First-principles data

Ag4C2N3F3 (P-62m) | PBE+D3(BJ) (remark: doubtful) | volume per atom: 15.3 Å³ per atom
SnSiO4 (C2), P = 4 GPa | DFT (PBEsol) (remark: doubtful) | reciprocal of the direction-averaged inverse hole effective mass: 5.957 m0
Hf2NbMo2C5 (I4/mmm) | PET-MAD-S 1.6 (machine-learned potential) | elastic modulus C44: 91.92 GPa
PtCu2Al3 (P4/mmm) | EAM (force field) | elastic modulus C11: 61.77 GPa | elastic modulus C12: 99.08 GPa | elastic modulus C13: 86.12 GPa | elastic modulus C33: 181.8 GPa | elastic modulus C44: 42.83 GPa
Ti5CN4 (R-3m), -3% biaxial strain parallel to (11-20) | GFN1-xTB (tight binding) | volume per atom: 9.0 Å³ per atom
α-diniobium carbide (Pnma), +0.75% biaxial strain parallel to (001) | DFT (PBEsol) | N(E) within ~0.4 eV of E_F: 0.462 states/eV per atom | energy relative to the unstrained structure: 2.080 meV/atom | mean biaxial stress (tension positive): 3.561 GPa
Pb2GeSi (R3m), same cell size and shape as Sn2GeSi | DFT (PBEsol) (remark: doubtful) | N(E) within ~0.2 eV of E_F: 0.087 states/eV per atom
marcasite-type ruthenium diarsenide | DFT-LDA | volume per atom: 16.3 Å³ per atom; vs measured: volume = 16.61 Å³/atom (diffraction)
NiCo2Si2 (P3m1), same cell size and shape as NiCo2Ge2 | DFT-LDA | N(E) within ~0.2 eV of E_F: 0.805 states/eV per atom
Fe6CoPt (P4/mmm), +1% biaxial strain in the (001) plane | PET-OMat-S (machine-learned potential) | volume per atom: 12.4 Å³ per atom
LaYLu2O6 (R32) | SevenNet-0 (machine-learned potential) | volume per atom: 14.5 Å³ per atom
Ga5AlAs5Sb (P3m1) | PET-OMat-S (machine-learned potential) | elastic modulus C44: 29.44 GPa
TaS2, sheet, -0.75% biaxial strain in its plane | DFT (PBEsol) | N(E) within ~0.2 eV of E_F: 0.722 states/eV per atom | energy relative to the unstrained structure: 1.879 meV/atom | average in-plane stress (tensile positive): -1.279 N/m
tetragonal barium titanate, -1% biaxial strain parallel to (100) | DFT (PBEsol) | calculated E_g: 1.86 eV; vs measured: unstrained BaTiO3 (tetragonal, P4mm): band gap = 3.2 eV (approximate)
CrTiHfN3 (Imm2), +2% biaxial (001) strain at constant perpendicular cell length | DFT (PBEsol) | mean distance to the closest neighbouring atom: 2.116 Å | minimum first-shell distance around Hf: 2.175 Å | distance from hafnium to the furthest atom in its first coordination sphere: 2.220 Å
Al4P2AsSb (Pmm2), +1.5% strain along [100], no Poisson relaxation | GFN1-xTB (tight binding) | energy relative to the unstrained structure: 1.850 meV/atom | uniaxial tensile stress (negative in compression): 1.745 GPa
lead zirconate (Pm-3m), P = 5 GPa | DFT (r2SCAN) | lowest zone-center optical phonon frequency (negative if imaginary): -136.9 1/cm
LiBaF3 (Pm-3m), +3% shear strain between [110] and [001] | DFT (PBEsol) | lowest zone-center optical phonon frequency (negative if imaginary): 116.8 1/cm | direction-averaged optical dielectric constant: 2.683 | mean long-wavelength refractive index: 1.638; vs measured: unstrained LiBaF3 (Pm-3m): refractive index = 1.544 (powder, at 589 nm, grain immersion)
Sc2GaYN4 (Imm2) | DFT (PBEsol) | E_form: -1.46 eV per atom
InBiS2 (P-6m2), P = 3 GPa | DFT (PBEsol) | volume per atom: 25.5 Å³ per atom
Zr2CoNiSi4 (Pm), +0.75% biaxial strain parallel to (001) | CHGNet 0.3.0 (machine-learned potential) | volume per atom: 15.0 Å³ per atom
Ge3Si (P-6m2), -3% uniaxial strain along [0001] | PET-OMAD-S (machine-learned potential) (remark: without LO-TO splitting) | highest optical phonon frequency at Γ: 400 1/cm
Ga2Al2AsSb3 (P-4m2) | hybrid DFT (HSE06) | calculated lowest direct bandgap: 1.335 eV
CuCr2O4 (Fd-3m) | DFT (PBEsol) | a-axis length: 8.243 Å | calculated density: 5.492 g/cc | mean distance to the closest neighbouring atom: 1.959 Å; vs measured: a = 8.35 Å (spinel); CuCr2O4 (phase not stated): density = 5.4 g/cm³ (tetragonal)